BeCd2SSe2 (Imm2); PET-OMAD-S (machine-learned potential); volume: 23 Å3/atom
C6H8N10O10 (P-1), -0.8% biaxial strain in the (010) plane; r²SCAN+D3(BJ); volume: 10 Å3/atom; vs measured: unstrained C6H8N10O10 (P-1): volume 10.11 Å³/atom (173 K, diffraction)
SnTi₃ (Pm3̄m), (110)-plane biaxial strain: -2.4%; PET-OMat-S (machine-learned potential); volume: 18 Å3/atom
ordered Ni₃Si₀.₅Ge₀.₅ (I4/mmm); PET-OMAD-S (machine-learned potential); volume: 11 Å3/atom
W4Cr9 (R-3m), -0.8% biaxial strain in the (0001) plane; HSE06; volume: 13 Å3/atom
TaCo2Al5 (I4/mmm), at 6 GPa; PBEsol; volume: 13 Å3/atom
CoSe (I4/m); MACE-MPA-0 (machine-learned potential); volume: 17 Å3/atom; vs measured: CoSe (P63/mmc): volume 15.12 Å³/atom (diffraction)
SnCdP₂ (P4̄m2); r2SCAN; volume: 25 Å3/atom